DFT results

crystal, symmetry, system, method, remark, result, lab value
Co2P, "Fm-3m, cubic", -, r2SCAN, -, density of electronic states g(E) within roughly 0.2 eV on either side of the Fermi level 0.461 states/eV per atom; average Fermi velocity 5.552 10⁵ m/s, -
RhPtAl2, P4/mmm, -, PBE, -, density of electronic states g(E) within roughly 0.2 eV on either side of the Fermi level 0.416 states/eV per atom; average Fermi velocity 5.755 10⁵ m/s, -
L12 PdCu3, "Pm-3m, cubic", lattice fixed to that of AuCu3, PBEsol, -, density of electronic states g(E) within roughly 0.2 eV on either side of the Fermi level 0.366 states/eV per atom, -
fcc Ir, -, -, r2SCAN, -, density of electronic states g(E) within roughly 0.2 eV on either side of the Fermi level 0.877 states/eV per atom; average Fermi velocity 8.174 10⁵ m/s; direction-averaged Drude plasma frequency 10.80 eV; direction-averaged resistivity scaling figure of merit (ρ0λ) 3.732 10⁻¹⁶ Ω m², "Ir (Fm-3m): product of resistivity and mean free path 3.8 10⁻¹⁶ Ω m² (film, 295 K, by Fuchs' model, Fuchs-Sondheimer fit of resistivity against thickness)"
TaNbN2, "P-6m2, hexagonal", -, r2SCAN, -, density of electronic states g(E) within roughly 0.2 eV on either side of the Fermi level 0.046 states/eV per atom; Voigt–Reuss–Hill shear modulus 244.2 GPa; modulus of elasticity (Hill average) 593.1 GPa; elastic stiffness constant C11 642.7 GPa; elastic stiffness constant C12 211.9 GPa; elastic stiffness constant C13 143.6 GPa, -
BaSi, "Cmcm, orthorhombic", lattice fixed to that of SrSi, PBE+D3(BJ), doubtful, density of electronic states g(E) within roughly 0.2 eV on either side of the Fermi level 0.239 states/eV per atom, -
AgTi, "I41/amd, tetragonal", -, PBE, -, density of electronic states g(E) within roughly 0.2 eV on either side of the Fermi level 0.933 states/eV per atom; average Fermi velocity 2.710 10⁵ m/s; near-EF spin polarization 50.93 %; maximum atom-resolved spin moment 1.116 μB, -
L10 TiAl, -, (001) plane strained biaxially by +3%, revPBE, -, density of electronic states g(E) within roughly 0.2 eV on either side of the Fermi level 0.968 states/eV per atom; average Fermi velocity 3.538 10⁵ m/s; E(ε) − E(0) 14.81 meV per atom; average in-plane stress (σxx + σyy)/2 (tensile > 0) 4.183 GPa, -